According to DFT (PBE), Heusler Co2FeGe in Fm-3m has a magnetic moment of 1.40 μB/atom. Measurements on it find a saturation moment per atom of 1.39 μB (at 4.2 or 5 K).

According to DFT (PBEsol), Pd2CoRh in C2/m has a magnetic moment of 0.86 μB/atom.

According to r2SCAN+rVV10, MoVTe4 in P-6m2 has a magnetic moment of 0.17 μB/atom.

At the r2SCAN meta-GGA level, W5CrRb2O18 in Cmmm shows a magnetic moment of 0.08 μB/atom.

According to DFT (PBEsol), PtCoFe6 in R-3m has a magnetic moment of 2.26 μB/atom.

According to DFT (PBEsol), CrNaSe2 in R-3m (ε_[1-100] = -1.5%, uniaxial) has a magnetic moment of 0.75 μB/atom. Experimentally, unstrained CrNaSe2 (R-3m) has a saturation moment per atom of 0.75 μB (single crystal, in a saturating field, 2 K, SQUID magnetometry).

According to DFT (PBE), Ni3Fe3B2 in P21 has a magnetic moment of 0.87 μB/atom.

At the DFT-LDA level, SnMn3N in R-3m shows a magnetic moment of 0.00 μB/atom. As measured, SnMn3N (perovskite, Pm-3m) has a saturation moment per atom of 0.396 μB (ferromagnetic, per Mn atom).